According to r2SCAN meta-GGA, a Cl_C center in rocksalt tantalum monocarbide (1-in-16 replacement) has an average DOS within approximately ±0.4 eV of the Fermi level of 0.282 states/eV per atom. According to GGA-PBE, a neutral Mg-on-Sb antisite in Mg2Ir4GaSb (space group R-3m) (32-atom cell) has an average outward movement of the atoms coordinating the defect site of 0.021 Å and a greatest distance moved by any host atom of 0.060 Å. According to r2SCAN+rVV10, C substituting for P (next to 3 Ba and 6 Li) in LiBaP (space group P31m) (1 in 9) has a M_tot per cell of 1 Bohr magnetons and a highest spin moment of any atom of 0.468 Bohr magnetons. As measured, TlAg3Se2 (phase not stated) has a formation enthalpy of -113.5 kJ/mol (298 K, EMF). At the r2SCAN meta-GGA level, TlAg3Se2 (space group C2/m) shows a formation energy per atom of -0.23 eV atom⁻¹. At the optB86b-vdW level, the (001) surface of MoGe2 (space group Pnma) (8.5 Å film) (remark: doubtful: it includes the strain energy of another functional's geometry) shows a γ_surf of 2.49 J/m^2. According to GGA-PBE, a neutral V_Ga center in ordered Ga0.5Al1.5O3 (space group R3) (40 atoms/cell) has an average outward movement of the atoms coordinating the defect site of 0.133 Å and a greatest distance moved by any host atom of 0.237 Å. At the optB88-vdW level, Ni2Al5 (space group P63/mmc) (remark: doubtful: it includes the strain energy of another functional's geometry) shows a formation energy per atom of -0.40 eV atom⁻¹. At the PBEsol+D3 level, a (100)-oriented In3P2As surface (space group I-4m2) (4.3 Å thick film) shows a calculated energy band gap of 1.68 eV. According to PET-OMat-S+D3(BJ) (machine-learned potential), an As_Si center (next to 1 Pd, 3 Pt and 5 Ti) in Ti2PtPdSi2 (space group Pmn21) (1-in-8 replacement) has a ΔE_sub of 0.64 eV. When CoAl2O4 (Fd-3m) is measured, the ordered moment is 1.9 μB (spinel, for Co, 3 K, neutron powder diffraction). At the GGA-PBEsol level, cobalt aluminum oxide spinel shows a highest spin moment of any atom of 2.305 Bohr magnetons. According to GGA-PBEsol, ordered Ga0.5Al0.5N (space group P3m1) has a mean atomic volume of 10.9 Å3/atom. At the GGA-PBE level, a (111)-oriented diamond cubic silicon surface (hydrogen-terminated film, 15.8 Å thick) shows a distance between the slab's top and bottom atomic planes, not counting H of 13.37 Å and a shortest distance between non-H atoms of 2.361 Å. As measured, VO2 (P21/c) has a work function of 4.81 eV. According to DFT-LDA, the (001) surface of rutile VO2 (space group P42/mnm) (7.0 Å film) (remark: doubtful) has an electron work function of 4.56 eV. According to PBEsol+D3(BJ), a sheet of Ga2SeS (space group R3m) (2 layers) (remark: doubtful) has an E_vac − E_VBM of 5.45 eV. At the PBE+D3(BJ) level, a 2D sheet of BiSbTe3 (space group C2/m) (2L) shows a direction-averaged hole mass m_h (harmonic mean) of 0.213 mₑ. At the optB88-vdW level, the (100) surface plane of BaSi (barium monosilicide) (space group Cmcm) (5.0 Å thick film) (remark: doubtful: it includes the strain energy of another functional's geometry) shows a γ_surf of 0.99 J/m^2.